First-principles data

According to HISS, a thin (100)-oriented layer of NbMo₂Al₈ (about 14 Å thick (on the ordered crystal's own axes), with Ti for the outermost Al) has a work function of 3.56 eV.
At the GGA-PBEsol level, ScHfTi₂Sb₂ in I4mm shows a bulk modulus of 115 GPa.
According to r2SCAN meta-GGA, O at the N position (site 2 of 3) in Nb₆CN₅ in P6̄m2 (1 in 20) has a substitution energy of -1.56 eV.
According to PET-MAD-S 1.6 (machine-learned potential), LaPd3Sn in Imma has a bulk modulus of 85 GPa.
According to PBEsol+DMFT, TaMo₂C₂ in C2/m has a largest lasting moment of a d shell in the paramagnet of 0.098 μB, a largest instantaneous moment of a d shell of 1.758 μB and a mass enhancement of the quasiparticles of 1.105.
At the GGA-PBEsol level, ZrTi₃Co₂Ni₂Ge₄ in Pm shows a volume of 13.9 Å³/atom.
At the GGA-PBEsol level, a neutral missing Ba atom in Ba₂AuAg₃Sn₄ in P4̄m2 (30-atom cell) (remark: doubtful: it relaxed to a cell whose proportions differ from the given one's by over 8%) shows a density of states within about 0.4 eV of the Fermi level of 0.494 states/eV per atom.
At the MS0 level, W at the Ti position in L12 TiRh₃ (1 in 8) (remark: doubtful: it includes the strain energy of another functional's geometry) shows a substitution energy of 1.14 eV.
According to r²SCAN+SOC, neutral Ru on the In site (14-fold site) in YRuIn₃ in Pm3̄m (30-atom cell) has a density of states within about 0.4 eV of the Fermi level of 0.588 states/eV per atom.
At the AM05 level, Nb₃V₂N₅ in Cm shows a density of states within about 0.4 eV of the Fermi level of 0.220 states/eV per atom.
At the r²SCAN+rVV10 level, CrRh₅ (101̄0) in P6̄2m (4.0 Å film) shows a density of states within about 0.2 eV of the Fermi level of 1.423 states/eV per atom, a spin polarisation near the Fermi level of 18.77 % and a largest spin moment on one atom of 2.848 μB.
According to HSE06 hybrid DFT, MgCd₂Zn₃S₆ in P31m has a calculated smallest direct gap of 2.940 eV.
At the PBEsol+D3(BJ) level, BaSi2 in R-3m shows a density of states within about 0.4 eV of the Fermi level of 0.360 states/eV per atom.
At the optPBE-vdW level, Sc₂NbSi₂ in P4/mbm (remark: doubtful: it includes the strain energy of another functional's geometry) shows an energy of formation of -0.65 eV/atom.
At the mBEEF level, BaSrW₂O₈ in I4̄ shows an energy of formation of -2.92 eV/atom.
At the HSE06 hybrid DFT level, beta-HCoO₂ shows a calculated smallest direct gap of 4.229 eV.
At the DFT-LDA level, Cu at the Zn position in Cd₂HgZnTe₄ in Amm2 (1 in 4) (remark: doubtful: it includes the strain energy of another functional's geometry) shows a substitution energy of 1.14 eV.
At the r2SCAN meta-GGA level, Ga at the Ge position (site 2 of 2) in MgSnGe₂O₆ in R3 (1 in 8) shows a lattice constant a of 5.045 Å, a lattice constant c of 17.63 Å, a mean distance from the doped site to its 6 nearest neighbours of 1.996 Å and a change in volume per atom of -9.190 %.
At the N12 level, a neutral Al vacancy in Co2NiCuAl4 in P4/mmm (32-atom cell) shows a density of states within about 0.4 eV of the Fermi level of 0.554 states/eV per atom, a spin polarisation near the Fermi level of -1.45 %, a net spin moment of the cell of 1.849 μB and a largest spin moment on one atom of 0.233 μB.
According to r²SCAN+rVV10, Si₂Te₃ (silicon telluride) in P3̄1m has a volume of 28.2 Å³/atom.
According to BLYP, a neutral Al interstitial in SrMgAl3 in I-4m2 (45-atom cell) has a density of states within about 0.4 eV of the Fermi level of 0.329 states/eV per atom.
At the DFT-LDA level, ordered PbS₀.₅Se₀.₅ (110) in I4₁/amd (10.6 Å film) shows a work function of 4.68 eV.
At the HSE06 hybrid DFT level, a neutral missing Fe atom in Ta₄FeP in P4/mcc (24-atom cell, from the pure elements) (remark: doubtful: it includes the strain energy of another functional's geometry) shows a defect formation energy of 1.46 eV.
According to MACE-MPA-0 (machine-learned potential), P substituting for As (4-fold site) in KCd2Zn2As3 in R-3m (1 in 12) has a substitution energy of 0.00 eV.
According to MACE-MPA-0+D3(BJ) (machine-learned potential), In₂S₂Se in R3̄m has a lowest optical phonon at the zone centre (negative if imaginary) of 15.63 cm⁻¹.
At the optPBE-vdW level, a (100) slab of PuOBr (plutonium oxybromide) in P4/nmm (8.1 Å film) shows a net moment of 1.67 μB/atom.
At the BEEF-vdW level, a neutral missing N atom (site 3 of 3) in WMo₅N₃ in P3m1 (36-atom cell, from the pure elements) (remark: doubtful: it includes the strain energy of another functional's geometry) shows a defect formation energy of 0.90 eV.
According to PET-OMat-S (machine-learned potential), NiNbP₂ in P6₃/mmc has a volume of 14.2 Å³/atom. Measurements on NiNbP2 (Pnma) find a volume of 13.78 Å³/atom (diffraction).
According to DFT-LDA, ScAgSe₂ (101̄0) in P3̄m1 (6.7 Å film) has an ionization energy of 5.77 eV.
At the GGA-PBEsol level, TiTaMn (100) in I4mm (10.6 Å film) shows a surface energy of 2.80 J/m2.
According to r²SCAN+D3(BJ)-ATM, Au at the Pd position in Cs₂PdSb₂ in C2/c (1 in 6) has a calculated widest gap near the Fermi level of 0.742 eV and a calculated gap between filled and empty levels of 0.000 eV.
According to optB86b-vdW, A15 chromium has a density of states within about 0.2 eV of the Fermi level of 0.676 states/eV per atom.